DFT results

With SevenNet-l3i5 (machine-learned potential), we obtain for AgLiCl<sub>2</sub> in R-3m a lowest optical phonon at the zone centre (negative if imaginary) of 65.07 cm⁻¹. Calculations on rock-salt TiN (+2% uniaxial strain along [001], other dimensions held) with GFN1-xTB (tight binding) yield an energy relative to the unstrained cell of 4.490 meV/atom and a uniaxial stress, positive in tension of 6.936 GPa. Calculations on monoclinic LiYO2 in P21/c (-3.6% uniaxial strain along [010]) with DFT (PBEsol) yield a calculated band gap of 4.13 eV. With DFT-LDA, we obtain for Mo<sub>4</sub>SeTe<sub>7</sub> in P3m1 a hole mass (harmonic mean over directions) of 1.300 m_e. With DFT (PBE), we obtain for PdBa<sub>4</sub>O<sub>6</sub> in R-3c (+1.6% biaxial strain in the (10-10) plane) a hole mass (harmonic mean over directions) of 1.435 m_e, an energy relative to the unstrained cell of 3.433 meV/atom and a mean in-plane stress, positive in tension of 2.057 GPa. With PW91, we obtain for a 2D slab of Hf<sub>6</sub>S<sub>10</sub>TeSe (+3% biaxial strain in its plane) an ionization energy of 6.17 eV. Calculations on Sn2CO2 in I-4m2 (at 3 GPa) with rSCAN yield a calculated band gap of 0.76 eV. With r2SCAN meta-GGA, we obtain for MgSrF<sub>4</sub> in P4/mmm a formation energy of -3.83 eV per atom. Calculations on AlMoB<sub>3</sub> in Cm with DFT (PBE) yield a density of states within about 0.2 eV of the Fermi level of 0.070 states/eV per atom. Calculations on InZnY in Imma (-3% uniaxial strain along [010]) with CHGNet 0.3.0 (machine-learned potential) yield a volume of 22.3 Å³ per atom. Calculations on Ga<sub>2</sub>InScO<sub>6</sub> in P3m1 (+0.5% biaxial strain in the (0001) plane) with DFT (PBEsol) yield a strain normal to the (0001) plane of -0.384 %. Calculations on MgNaHCl<sub>2</sub> in P2/m with HSE06@PBE yield a calculated band gap of 5.40 eV. With DFT (PBEsol), we obtain for KCrS2 in R-3m an elastic constant C44 of 36.89 GPa, a largest spin moment on one atom of 2.706 μB, a Poisson's ratio (Hill average) of 0.248, a longitudinal speed of sound in a polycrystal of 5.834 km/s, a transverse speed of sound in a polycrystal of 3.376 km/s and an elastic Debye temperature of 413.6 K. Experiment gives it an ordered moment of 3.04 μB (powder, for Cr, neutron diffraction). With revPBE, we obtain for Y<sub>3</sub>BAs<sub>4</sub> in P3m1 (at 8 GPa) a calculated band gap of 0.32 eV. With SevenNet-l3i5 (machine-learned potential), we obtain for VHfO<sub>4</sub> in I4<sub>1</sub>md a shear modulus (Hill average) of 80.22 GPa, a Young's modulus (Hill average) of 209.9 GPa, an elastic constant C11 of 396.5 GPa, an elastic constant C12 of 34.32 GPa, an elastic constant C13 of 125.6 GPa and an elastic constant C33 of 278.7 GPa. With DFT (PBE), we obtain for Zn<sub>2</sub>CdMgO<sub>4</sub> in Amm2 a hole mass (harmonic mean over directions) of 0.511 m_e, a shear modulus (Hill average) of 29.17 GPa, a Young's modulus (Hill average) of 80.03 GPa, a Poisson's ratio (Hill average) of 0.372 and a longitudinal speed of sound in a polycrystal of 5.399 km/s.